Calculated properties

## (110) CoSbO4 surface in Imma, thickness t = 6.3 Å
PBE+rVV10L results
calculated smallest direct gap: 0.580 eV

## boron nitride in Fmm2, two-dimensional structure, 1-layer
HSE06@PBE results
calculated smallest direct gap: 6.115 eV
measured: BN (hexagonal layered, P63/mmc): smallest direct gap = 6.36 eV (film, 300 K, photocurrent excitation spectroscopy)

## ZnCd3Te2Se2 in Fmm2
PET-MAD-S 1.6 (machine-learned potential) results
volume: 30.2 Å³/atom

## Al4PAs2Sb in P-42m, Se on the P site, sublattice concentration 1/8
SevenNet-0 (machine-learned potential) results
substitution energy: -0.22 eV

## gamma-lithium metaborate, Zn on the B site, Zn doping level: 12.5%
PBEsol results
lattice constant a: 4.253 Å
lattice constant c: 6.745 Å
mean distance from the doped site to its 4 nearest neighbours: 1.859 Å
change in volume per atom: 6.316 %

## CoCuAl in I4mm
MACE-MPA-0 (machine-learned potential) results
lowest optical phonon at the zone centre (negative if imaginary): 178.0 cm⁻¹

## Ca2CuO3 in Immm, (001) surface, 18.1 Å film
LDA+U results
remark: doubtful: it includes the strain energy of another functional's geometry
surface energy: 1.04 J/m2

## Hf3Ge2 in P4/mbm, neutral N at an interstitial site, 30-atom cell, Hf-rich growth conditions
r2SCAN results
remark: doubtful
formation energy: -2.63 eV

## Ba2HfTaO6 in P4/mmm, Cl on the O site (next to 1 Hf and 1 Ta), sublattice concentration 1/18
LDA results
remark: doubtful: it includes the strain energy of another functional's geometry
substitution energy: 5.20 eV

## BaAl4 in I4/mmm
PBE results
density of states within about 0.4 eV of the Fermi level: 0.292 states/eV per atom

## (010) GaAl2P3 surface in Imm2, thickness t = 17.4 Å
r2SCAN results
remark: doubtful: it includes the strain energy of another functional's geometry
surface energy: 1.07 J/m2

## orthorhombic perovskite scandium aluminate, Y on the Sc site, sublattice concentration 1/8
PET-OMat-S (machine-learned potential) results
substitution energy: -0.09 eV